DFT results

Crystal	Space group	Case	Method	Result	experimental value
InPb intermetallic	Pm-3m	-	DFT-r2SCAN	volume 28.9 Å³/atom	-
B2 ruthenium aluminide	-	-	DFT-r2SCAN	bulk modulus 224 GPa	bulk modulus 208 GPa
YNbO4 (yttrium niobate)	P-4m2	P = 2 GPa	DFT-PBEsol	lattice constant a 3.546 Å; lattice constant c 5.319 Å; density 6.104 g/cm³; mean distance to the nearest neighbour 2.086 Å; shortest distance from Y to its first shell of neighbours 2.161 Å; longest distance from Y to its first shell of neighbours 2.161 Å	YNbO4 (β-fergusonite, C2/c) at ambient pressure: density 5.57 g/cm³ (calculated from cell)
HfSiO4 (hafnium orthosilicate)	F-43m	-	SevenNet-l3i5 (machine-learned potential)	shear modulus (Hill average) 22.31 GPa; Young's modulus (Hill average) 62.59 GPa; elastic constant C11 127.1 GPa; elastic constant C12 97.27 GPa; elastic constant C44 29.22 GPa	HfSiO4 (I41/amd): Young's modulus 297 GPa (powder, nanoindentation)